| Compound | Space group | Case | Theory | Remark | Result | observed |
|---|---|---|---|---|---|---|
| ordered Sn0.5Ge0.5O2 | No. 65 | under uniaxial strain of +4.5% in the [100] direction, other dimensions fixed | DFT-LDA | - | lowest zone-centre optic mode frequency (negative when imaginary) 131.9 cm-1 | - |
| SnGeSiN4 | No. 8 | biaxially strained by +1% in the (001) plane | DFT (PBEsol) | - | CBM effective mass 0.24 m₀ | - |
| Cu2HgSiS4 | No. 82 | - | PET-MAD-S 1.6 (machine-learned potential) | - | Voigt–Reuss–Hill shear modulus 25.48 GPa; Young's modulus E in the Hill approximation 68.55 GPa; elastic tensor component C11 95.43 GPa; elastic tensor component C12 60.91 GPa; elastic tensor component C13 64.06 GPa; elastic tensor component C33 96.07 GPa | - |
| Hg3Ag3P2 | No. 47 | - | DFT (PBEsol) | - | ρ 8.001 g/cm^3; ⟨dNN⟩ 2.540 Å; length of lattice vector a 4.160 Å; unit cell dimension b 4.944 Å; c lattice constant 9.965 Å; mean first-shell distance ⟨R⟩ for the Hg site 2.871 Å | - |
| ordered Ga0.5Al0.5N | No. 160 | - | DFT (PBE) | - | ρ 4.622 g/cm^3; ⟨dNN⟩ 1.918 Å | - |
| β-NbNO | - | uniaxial [001] strain of +3% | HSE06@PBE | - | calculated Eg 2.99 eV | NbNO (P21/c): band gap 2.1 eV (film) |
| fluorite CdF2 | - | - | PBEsol+D3(BJ) | without LO-TO splitting | highest-frequency Γ mode without LO–TO splitting 315 cm-1 | highest zone-centre phonon 315 cm⁻¹ (300 K, Raman scattering) |
| GdYV2O8 | No. 119 | - | DFT (PBE) | - | total magnetic moment per atom 0.58 μB per atom | - |